First-principles data

Compound; Space group; Theory; Remark; Result; experiment
rhombohedral Ca4FeO5; R-3m, no. 166; r2SCAN+U; the magnetic order is undecided; "largest atomic magnetic moment 3.56 μB; E(lowest non-FM order) − E(FM) -0.2 meV per magnetic atom"; -
orthorhombic LiMnO4P; Pnma, no. 62; r2SCAN meta-GGA; -; "largest atomic magnetic moment 4.20 μB; saturation magnetization 0.00 T; E(lowest non-FM order) − E(FM) -21 meV per magnetic atom"; ordered moment = 5.2 μB (olivine, for Mn, neutron diffraction)
orthorhombic F5FeMn; C2221, no. 20; r2SCAN+U; -; "largest atomic magnetic moment 4.15 μB; saturation magnetization 0.00 T; E(lowest non-FM order) − E(FM) -86 meV per magnetic atom"; -
monoclinic Eu2F2O4S; C2, no. 5; r2SCAN meta-GGA; the magnetic order is undecided; "largest atomic magnetic moment 6.78 μB; saturation magnetization 1.23 T; E(lowest non-FM order) − E(FM) 0.0 meV per magnetic atom"; -
triclinic Fe4NiO12Ti3; P-1, no. 2; r2SCAN+U; the magnetic order is undecided; "largest atomic magnetic moment 3.93 μB; saturation magnetization 0.00 T; E(lowest non-FM order) − E(FM) -74 meV per magnetic atom"; -
orthorhombic Cr2N3Nb; Immm, no. 71; r2SCAN meta-GGA; -; "largest atomic magnetic moment 2.31 μB; saturation magnetization 0.94 T; magnitude of the spin polarization at the Fermi level 1 %; E(lowest non-FM order) − E(FM) 60 meV per magnetic atom"; -
monoclinic CoF4; P21/c, no. 14; r2SCAN+U; the magnetic order is undecided; "largest atomic magnetic moment 2.29 μB; saturation magnetization 0.57 T; E(lowest non-FM order) − E(FM) 0.0 meV per magnetic atom"; -
orthorhombic CrNaO4; Cmcm, no. 63; r2SCAN meta-GGA; -; "largest atomic magnetic moment 0.45 μB; saturation magnetization 0.12 T; E(lowest non-FM order) − E(FM) 0.0 meV per magnetic atom"; -
monoclinic MnO2Tl; C2/m, no. 12; r2SCAN+U+rVV10; -; "largest atomic magnetic moment 3.36 μB; saturation magnetization 0.00 T; E(lowest non-FM order) − E(FM) -30 meV per magnetic atom"; -
monoclinic BaCoMnOS2; P21/m, no. 11; HSE06 hybrid DFT; -; "largest atomic magnetic moment 3.82 μB; saturation magnetization 0.00 T; E(lowest non-FM order) − E(FM) -126 meV per magnetic atom"; -
trigonal Ba5Cr5O14; P-3m1, no. 164; r2SCAN+U; the magnetic order is undecided; "largest atomic magnetic moment 2.33 μB; saturation magnetization 0.00 T; E(lowest non-FM order) − E(FM) -77 meV per magnetic atom"; ordered moment = 0.9 μB (5-layer polytype, for Cr, 5 K, neutron powder diffraction)
monoclinic Na2O3Rh; C2/m, no. 12; r2SCAN meta-GGA; the magnetic order is undecided; "largest atomic magnetic moment 0.49 μB; saturation magnetization 0.18 T; magnitude of the spin polarization at the Fermi level 100 %; E(lowest non-FM order) − E(FM) 0.0 meV per magnetic atom"; -
cotunnite-type MnF2; Pnma; r2SCAN+U; -; "largest atomic magnetic moment 4.32 μB; saturation magnetization 0.00 T; E(lowest non-FM order) − E(FM) -11 meV per magnetic atom"; MnF2 (rutile, P42/mnm): ordered moment = 5 μB (for Mn)
tetragonal MnO4W; I41md, no. 109; r2SCAN meta-GGA; -; "largest atomic magnetic moment 3.94 μB; saturation magnetization 0.00 T; E(lowest non-FM order) − E(FM) -30 meV per magnetic atom"; MnO4W (wolframite, monoclinic P2/c): ordered moment = 4.5 μB (for Mn, 9 K, neutron diffraction)
cubic ClEu6NSn2; Fm-3m, no. 225; r2SCAN meta-GGA; -; "largest atomic magnetic moment 6.66 μB; saturation magnetization 1.70 T; magnitude of the spin polarization at the Fermi level 91 %; E(lowest non-FM order) − E(FM) 9 meV per magnetic atom"; -